baddeleyite-type titanium dioxide in P2₁/c (under 6 GPa pressure) was studied in DFT-r2SCAN, where its volume equals 9.4 Å³ per atom. As measured, TiO2 (P21/c) at ambient pressure has a volume of 8.68 Å³/atom (diffraction).
GaAlNP in R3m (under 2.5 GPa pressure) was studied in DFT-PBE, where its volume equals 15.6 Å³ per atom.
Within DFT-PBEsol, Mo6SnS8 in R-3 (+0.8% uniaxial strain along [0001]) is found to have a volume of 17.9 Å³ per atom. When unstrained Mo6SnS8 (R-3) is measured, the volume is 18.54 Å³/atom (diffraction).
Within PBE+U, Ca6Y2Cr4O15 in C2 is found to have a volume of 13.7 Å³ per atom.
bismuth disulfide (BiS₂) in Pa-3 was studied in PBE+D3(BJ), where its volume equals 24.9 Å³ per atom.
Within DFT-r2SCAN, PbSnSTe in P4/mmm (at 3 GPa) is found to have a volume of 28.5 Å³ per atom.
Within DFT-r2SCAN, SiO2 in P1 is found to have a volume of 17.0 Å³ per atom. In experiments on it, the volume is 14.74 Å³/atom (diffraction).
wurtzite GaAs in P63mc (+2% biaxial strain in the (10-10) plane) was studied in MACE-MPA-0 (machine-learned potential), where its volume equals 24.3 Å³ per atom. In experiments on unstrained GaAs (F-43m), the volume is 22.59 Å³/atom (diffraction).
Within revPBE, 1:2 ordered perovskite barium magnesium niobate is found to have a volume of 14.4 Å³ per atom. Experimentally, it has a volume of 13.64 Å³/atom (diffraction).
Within DFT-r2SCAN, HfZr₃CN₃ in R3m is found to have a volume of 12.2 Å³ per atom.
HfZrTiGeO₈ in I-4 (ε_[001] = +1.5%, uniaxial) was studied in PET-MAD-S 1.6 (machine-learned potential), where its volume equals 10.6 Å³ per atom.
ordered Hg₀.₅Zn₀.₅Se₀.₂₅Te₀.₇₅ in Pm was studied in Stillinger-Weber (force field), where its volume equals 29.4 Å³ per atom.
silicon diselenide (SiSe₂) in Pa-3 was studied in r2SCAN+D3(BJ), where its volume equals 19.1 Å³ per atom. When SiSe2 (Ibam) is measured, the volume is 28.25 Å³/atom (diffraction).
hcp lithium was studied in DFT-r2SCAN, where its volume equals 20.7 Å³ per atom. When Li (P63/mmc) is measured, the volume is 21.34 Å³/atom (78 K, diffraction).
Na2NiAlF7 in Imma was studied in DFT-PBEsol, where its volume equals 11.8 Å³ per atom.
ordered Mg₀.₃₇₅Cd₀.₅Hg₀.₁₂₅Se in Pm (biaxial ε∥ = -2%, (010) plane) was studied in DFT (LDA), where its volume equals 26.0 Å³ per atom.
Pb₃ZrTi₂O₉ in Cmmm (under 4 GPa pressure) was studied in DFT-r2SCAN, where its volume equals 12.7 Å³ per atom.
Y₅AsSe₃Te₃ in P3m1 was studied in DFT (LDA), where its volume equals 27.3 Å³ per atom.
YScInN₃ in Pm was studied in MACE-MPA-0 (machine-learned potential), where its volume equals 13.1 Å³ per atom.
Within DFT-PBEsol, HfMoC₂ in P4/mmm is found to have a volume of 11.1 Å³ per atom.
Hf2ZrTiO8 in R3m was studied in DFT-PBEsol, where its volume equals 10.3 Å³ per atom.
Within DFT-r2SCAN, AuCu3-type LaPb₃ is found to have a volume of 30.2 Å³ per atom. Experimentally, it has a volume of 30.16 Å³/atom (diffraction).
manganese telluride (MnTe) in I-4m2 was studied in DFT-PBEsol, where its volume equals 28.9 Å³ per atom. Experimentally, MnTe (P63/mmc) has a volume of 25.70 Å³/atom (300 K, diffraction).
Within DFT-PBEsol, Mg3Al2S6 in R3 is found to have a volume of 22.7 Å³ per atom.